When CoPt7 in I4/mmm (biaxially strained by +0.8% in the (001) plane) is calculated with SOGGA, the calculated bandgap energy is 0.00 eV.
When K2CuAgHf2Se6 in Amm2 (on the lattice of K2CuAgHf2S6) is calculated with HSE06, the calculated bandgap energy is 0.91 eV.
We ran HISS on NbPdSi in Pnma (+2% uniaxial strain along [100], other dimensions held) and found that its calculated bandgap energy is 0.00 eV.
We ran optB88-vdW on Pt3Ir2Al in Cmmm and found that its calculated bandgap energy is 0.00 eV.
We ran HSE06 on Rb2VF4 in I4/mmm (parallel spin alignment) and found that its calculated bandgap energy is 2.84 eV.
When CN in Pnnm (4 GPa) is calculated with HSE12s, the calculated bandgap energy is 5.71 eV.
We ran vdW-DF2 on Cu2AuGaSe4 in I-42m and found that its calculated bandgap energy is 0.00 eV.
When GeAs2Te4 in R-3m (ordered R-3m structure with 40% unlike-atom pairs) is calculated with HSE06, the calculated bandgap energy is 0.43 eV.
When Ti6Cd2C in Fm-3m (on the lattice of Ti6Al2C) is calculated with r2SCAN, the calculated bandgap energy is 0.00 eV.
We ran HSE06 on RbNbP2O8 in C2/m and found that its calculated bandgap energy is 4.31 eV.
When RhCo4Ga5 in P4/mmm (uniaxially strained by +1% along [001], zero transverse strain) is calculated with PBEsol, the calculated bandgap energy is 0.00 eV.
When Ca2FeO3Cl in P4/nmm (+2% biaxial strain in the (001) plane, other dimensions held) is calculated with r2SCAN, the calculated bandgap energy is 0.00 eV. In experiments on unstrained Ca2FeO3Cl (P4/nmm), the band gap is 2.19 eV (ellipsometry).
We ran HSE06+D3(BJ) on InGaS3 in Cmc21 (uniaxially strained by +1% along [001], zero transverse strain) and found that its calculated bandgap energy is 2.74 eV. Experimentally, unstrained InGaS3 (P61) has a band gap of 2.73 eV (imaging spectroscopic ellipsometry).
When rocksaline MgMoN2 (-0.5% strain applied along the [11-20] axis) is calculated with PBEsol0, the calculated bandgap energy is 2.13 eV.
When Sr2AlNbO6 in P4/mmm (-2% uniaxial strain along [001]) is calculated with HSE06, the calculated bandgap energy is 1.84 eV.
When Co2NiCu2 in C2/m (+1% strain applied along the [010] axis) is calculated with PBEsol+DMFT, the calculated bandgap energy is 0.00 eV.
When CsLiZrF6 in P312 is calculated with HSE06, the calculated bandgap energy is 9.19 eV.
When CaMgS2 in Pmmn is calculated with LDA (VWN), the calculated bandgap energy is 1.80 eV.
When TaNiGa in Cmcm (-2% biaxial strain in the (010) plane) is calculated with PBEsol, the calculated bandgap energy is 0.00 eV.
We ran HSE06 on Nb6Fe7 in R-3m (8 GPa) and found that its calculated bandgap energy is 0.00 eV.
We ran HSE06 on Pb2HgS2Cl2 in C2/m and found that its calculated bandgap energy is 2.82 eV.
When Bi2TeO6 in Cmce is calculated with r2SCAN, the calculated bandgap energy is 2.00 eV.
We ran HSE06 on SnGa4S7 in Pc (+1% biaxial strain in the (001) plane) and found that its calculated bandgap energy is 3.16 eV. In the lab, unstrained SnGa4S7 (monoclinic, Pc) shows a band gap of 3.1 eV.
We ran r2SCAN on InAu2Sb3 in Imm2 and found that its calculated bandgap energy is 0.00 eV.
We ran vdW-DF-cx on ZnPbH6 in R-3m and found that its calculated bandgap energy is 0.00 eV.
We ran HSE06 on NbTa5Mo6 in Immm (sheared by +5.4% between the [001] and [010] axes) and found that its calculated bandgap energy is 0.00 eV.
We ran vdW-DF2 on In4Al2P3Sb2As in R3 (-2.25% biaxial strain in (10-10), no Poisson relaxation) and found that its calculated bandgap energy is 0.00 eV.
We ran PBEsol+DMFT on TiMnIrNi in P42/mmc and found that its calculated bandgap energy is 0.00 eV.
We ran HSE06 on ZrRu2N in P4/nmm and found that its calculated bandgap energy is 0.00 eV.
When TiIrGa in P63/mmc is calculated with MS-B86bl, the calculated bandgap energy is 0.00 eV.
We ran GW (G₀W₀@r²SCAN) on PbZn3Se3Te in Imm2 and found that its calculated bandgap energy is 1.35 eV.
We ran r²SCAN+D3(BJ) on indium bismuthide (InBi) in P4/nmm (biaxially strained by +0.8% in the (110) plane) and found that its calculated bandgap energy is 0.00 eV.